Calculated properties

Q: What does LDA give for Au2Al (space group Fm-3m)?
A: The calculated energy band gap is 0.00 eV.
Experimentally, Au2Al (phase not stated) has a band gap of 0 eV (metallic, no gap).

Task: estimate the HSE06 result for a neutral S-site vacancy in gamma-calcium sulphate (space group P6422) (periodic cell with 54 atoms) (remark: doubtful: the result may have an error that comes from the set-up or the analysis).
Answer: mean radial displacement of the defect's first coordination shell (positive outward) -0.157 Å

Q: What does HSE06 give for a neutral Cd-site vacancy (site 1 of 4) in Cd4Zn3S4Se3 (space group R3m) (periodic cell with 42 atoms) (remark: doubtful: the moment doesn't fit the electron count, so bands are partly filled on this k-mesh)?
A: The calculated largest gap near E_F is 1.491 eV, the calculated gap between the highest occupied and lowest unoccupied levels is 0.000 eV, the total magnetization of the cell is 1 Bohr magnetons and the maximum local spin moment is 0.536 Bohr magnetons.

Task: estimate the r2SCAN result for BaLaAu4(100) (space group I-4m2) (4.2 Å thin film).
Answer: vacuum work function 3.24 eV

Q: What does SG4 give for a S-for-Se substitution in shandite-type Ni3In2Se2 (1-in-8 replacement)?
A: The D(E) averaged from about 0.4 eV below to about 0.4 eV above E_F is 0.492 states/eV per atom.

Task: estimate the r2SCAN+rVV10 result for the (100) surface of NbRuNiAl (space group I-4m2) (6.0 Å film).
Answer: D(E) averaged from about 0.2 eV below to about 0.2 eV above E_F 0.749 states/eV per atom

Q: What does HISS give for a neutral Pd-site vacancy (site 4 of 5) in WMnPd14 (space group P4/mmm) (periodic cell with 32 atoms)?
A: The maximum local spin moment is 4.523 Bohr magnetons.

Task: estimate the HSE06 result for a Ca-for-Ni substitution in rhombohedral LaNiO3 (1-in-8 replacement).
Answer: D(E) averaged from about 0.4 eV below to about 0.4 eV above E_F 0.001 states/eV per atom, total magnetization of the cell 6 Bohr magnetons and maximum local spin moment 1.655 Bohr magnetons

Q: What does r2SCAN+rVV10 give for CoNiAs(010) (space group Pnma) (3.5 Å thin film)?
A: The magnetic moment per atom is 0.64 μB per atom.

Q: What does HSE06 give for an In-for-Mg substitution in MgYCuP2 (space group P3m1) (1-in-9 replacement) (remark: doubtful)?
A: The substitution energy is 2.05 eV.

Task: estimate the HSE06 result for half-Heusler lithium zinc arsenide(110) (space group F-43m) (8.3 Å thin film).
Answer: avg. NN distance r_NN 2.509 Å, vertical distance between the film's topmost and bottommost nuclei 6.601 Å and minimum interatomic distance 2.452 Å

Q: What does r2SCAN give for neutral Zn on the Ir site in IrPdZnSn (space group I-4m2) (periodic cell with 32 atoms)?
A: The mean radial displacement of the defect's first coordination shell (positive outward) is -0.003 Å and the displacement d_max of the most displaced host atom is 0.140 Å.

Q: What does HSE06 give for ordered NaCl0.8Br0.2(010) (space group C2/m) (6.0 Å thin film)?
A: The surface energy γ is 0.34 J/m².

Task: estimate the HSE06 result for CaLa4Y (space group P4/mmm).
Answer: calculated energy band gap 0.00 eV

Task: estimate the r2SCAN result for a neutral In-site vacancy in La6In2Al (space group P31m) (27 atoms per supercell, pure elements as reference).
Answer: E_form 2.03 eV

Task: estimate the r2SCAN result for CrRh3 (space group P-6m2).
Answer: cell parameter a 2.671 Å and c-axis length 8.523 Å

Task: estimate the HSE06 result for HoAu2(001) (space group I4/mmm) (4.5 Å thin film) (remark: doubtful).
Answer: D(E) averaged from about 0.2 eV below to about 0.2 eV above E_F 0.518 states/eV per atom

Task: estimate the HSE06 result for the (001) surface of Pd3AuSn (space group C2/c) (6.9 Å film) (remark: doubtful: it includes the strain energy of another functional's geometry).
Answer: surface energy γ 1.07 J/m²

Task: estimate the optB86b-vdW result for an Al-for-Se substitution (site 1 of 2) in epsilon-indium(II) selenide (space group P-6m2) (1-in-16 replacement) (remark: doubtful: the moment doesn't fit the electron count, so bands are partly filled on this k-mesh).
Answer: total magnetization of the cell 0.659 Bohr magnetons and maximum local spin moment 0.054 Bohr magnetons

Task: estimate the HSEsol result for TaNiGe(001) (space group Pnma) (14.2 Å thin film) (remark: doubtful: it includes the strain energy of another functional's geometry).
Answer: surface energy γ 3.04 J/m²

Task: estimate the HSEsol result for IrCo2NiGa4 (space group R-3m).
Answer: D(E) averaged from about 0.2 eV below to about 0.2 eV above E_F 0.213 states/eV per atom, spin polarization ratio near the Fermi energy 5.22 % and maximum local spin moment 1.513 Bohr magnetons

Q: What does SevenNet-l3i5 (machine-learned potential) give for BaTb2PdO5 (space group P4/mbm)?
A: The average volume per atom is 14.4 Å³/atom.
In the lab, it shows a volume of 14.06 Å³/atom (diffraction).

Q: What does HSE06+D3(BJ) give for SnPt4S3Se7 (space group P3m1)?
A: The calculated gap between the highest occupied and lowest unoccupied levels is 0.135 eV and the calculated largest gap near E_F is 0.559 eV.

Q: What does HSE06 give for the (010) surface of In4AlP2As3 (space group Cm) (4.2 Å film)?
A: The surface energy γ is 0.51 J/m².

Task: estimate the v2-sregTM result for Pt3Ag (space group R-3m).
Answer: D(E) averaged from about 0.2 eV below to about 0.2 eV above E_F 1.153 states/eV per atom and average electron speed at the Fermi level 3.971 10⁵ m/s

Q: What does vdW-DF-cx give for a neutral Ga-site vacancy in Ta5GaB2 (space group Fmmm) (periodic cell with 32 atoms)?
A: The D(E) averaged from about 0.4 eV below to about 0.4 eV above E_F is 0.583 states/eV per atom.

Task: estimate the r2SCAN result for a neutral Co-on-Pt antisite (site 1 of 5) in MoCoPt14 (space group P4/mmm) (32-atom cell, from the pure elements).
Answer: E_form -0.61 eV

Q: What does PBEsol give for La3Rh2PtSn3 (space group P-62m)?
A: The ΔE_f is -0.95 eV atom⁻¹.

Q: What does HSE06 give for the (100) surface of Pt8Al (space group I4/mmm) (4.1 Å film)?
A: The calculated energy band gap is 0.00 eV.

Q: What does PBEsol give for Pr2SOTe (space group F222)?
A: The average volume per atom is 23.6 Å³/atom.

Q: What does vdW-DF2 give for Ag2HgSiSe3Te(010) (space group Cm) (4.2 Å thin film) (remark: doubtful: it includes the strain energy of another functional's geometry)?
A: The surface energy γ is 0.32 J/m².

Q: What does r2SCAN give for alpha-quartz SiO2 (space group P3221)?
A: The cell parameter a is 4.925 Å and the c-axis length is 5.423 Å.
In experiments on SiO2 (P3221), a = 4.916, c = 5.408 Å (298 K, diffraction).